DFT results

We ran r²SCAN on intermetallic Ni5Pt7 (P-1) and found that its magnetisation is 0.51 T and its spin polarisation at Fermi level is -56 %.

When the yttrium chromium silver carbide Y2CrAgC (P4/mmm) is calculated with r²SCAN, the magnetisation is 0.30 T and the spin polarisation at Fermi level is 11 %.

We ran r²SCAN on the potassium calcium neptunium oxide K2Ca2NpO6 (C2/m) and found that its magnetisation is 0.062 T.

When the nickel chromium sulfide NiCr2S4 (Fd-3m) is calculated with r²SCAN, the magnetisation is 0.40 T and the spin polarisation at Fermi level is 95 %.

When Rb6I2BrCl2 (C2/m) is calculated with r2SCAN+rVV10, the magnetisation is 0.023 T and the spin polarisation at Fermi level is 42 %.

We ran r2SCAN+U on CaNi(CO3)2 (R-3) and found that its magnetisation is 0.22 T.

We ran r2SCAN+U+rVV10 on the thallium lead vanadium chloride TlPbVCl6 (P312) and found that its magnetisation is 0.086 T.

We ran r2SCAN+rVV10 on C8H20F6N4O6PRh2 (P-1) and found that its magnetisation is 0.026 T.

We ran r²SCAN on intermetallic La5ScMg4 (P4/mmm) and found that its magnetisation is 0.005 T and its spin polarisation at Fermi level is 14 %.

We ran r²SCAN on intermetallic MnPtGa (P-62m) and found that its magnetisation is 1.04 T and its spin polarisation at Fermi level is -17 %. Experimentally, MnPtGa (P63/mmc) has a net moment of 1.1 μB/atom (saturated by a field of about 0.5 T along c, from 2 to 50 K, by magnetometry, on a single crystal).

We ran r2SCAN+U+rVV10 on the potassium cobalt iridium chloride KCoIrCl6 (C2) and found that its magnetisation is 0.15 T.

When the magnesium indium titanium sulfide Mg2In3TiS8 (R-3m) is calculated with r²SCAN, the magnetisation is 0.038 T.

We ran r²SCAN on intermetallic Sc8RuSn2 (Immm) and found that its magnetisation is 0.22 T and its spin polarisation at Fermi level is 37 %.

We ran r2SCAN+U on the cerium molybdenum fluoride CeMoF6 (P312) and found that its magnetisation is 0.35 T.

When intermetallic CrCo3Ni2 (C2/m) is calculated with r²SCAN, the magnetisation is 0.51 T and the spin polarisation at Fermi level is -60 %.

When intermetallic Ti2CuZn3 (Pmm2) is calculated with r²SCAN, the magnetisation is 0.12 T and the spin polarisation at Fermi level is 0.0 %.

When the rubidium tungsten molybdenum nitride Rb2WMoN4 (I-4) is calculated with r²SCAN, the magnetisation is 0.035 T and the spin polarisation at Fermi level is -14 %.

We ran r²SCAN on the cerium beryllium chromium sulfide Ce3BeCrS7 (P63) and found that its magnetisation is 0.13 T.

We ran r²SCAN on cobalt mercury tetraselenocyanate (I-4) and found that its magnetisation is 0.11 T.

When CaIrO3 (P6322) is calculated with r²SCAN, the magnetisation is 0.085 T and the spin polarisation at Fermi level is -63 %. As measured, CaIrO3 (Cmcm) has a saturation moment per atom of 0.008 μB (polycrystal, 5 K, SQUID magnetometry).

We ran r2SCAN+rVV10 on Rb3CeNp3S8 (R-3m) and found that its magnetisation is 0.31 T and its spin polarisation at Fermi level is 100 %.

When Ce2AgP2N (C2/m) is calculated with r²SCAN, the magnetisation is 0.025 T and the spin polarisation at Fermi level is 37 %.

When intermetallic Sc2Ga3 (Cmcm) is calculated with r²SCAN, the magnetisation is 0.065 T and the spin polarisation at Fermi level is 20 %.

When the francium americium sulfide FrAmS2 (R-3m) is calculated with r2SCAN+rVV10, the magnetisation is 0.57 T and the spin polarisation at Fermi level is 100 %.

We ran r2SCAN+U on the cobalt iron chromium oxide CoFeCrO4 (P41) and found that its magnetisation is 0.16 T. Experimentally, CoFeCrO4 (spinel, Fd-3m) has a saturation moment per atom of 0.143 μB.

When Ba6Sb2PS (P21/c) is calculated with r2SCAN+rVV10, the magnetisation is 0.028 T and the spin polarisation at Fermi level is 96 %.

We ran r2SCAN+U on the francium copper cobalt fluoride Fr2Cu3CoF12 (C2/m) and found that its magnetisation is 0.085 T and its spin polarisation at Fermi level is 100 %.

We ran r²SCAN on Y3RuSn3 (C2/m) and found that its magnetisation is 0.025 T and its spin polarisation at Fermi level is -10 %.

We ran r²SCAN on the strontium chromium technetium oxide SrCrTcO6 (P312) and found that its magnetisation is 0.29 T and its spin polarisation at Fermi level is 100 %.

We ran r²SCAN on intermetallic Sc4CoNi2Ir (R-3m) and found that its magnetisation is 0.17 T and its spin polarisation at Fermi level is 25 %.

When intermetallic YNb2Pd9 (P4/mmm) is calculated with r²SCAN, the magnetisation is 0.076 T and the spin polarisation at Fermi level is 80 %.

We ran r2SCAN+U on the lithium barium vanadium fluoride LiBaVF6 (C2) and found that its magnetisation is 0.17 T.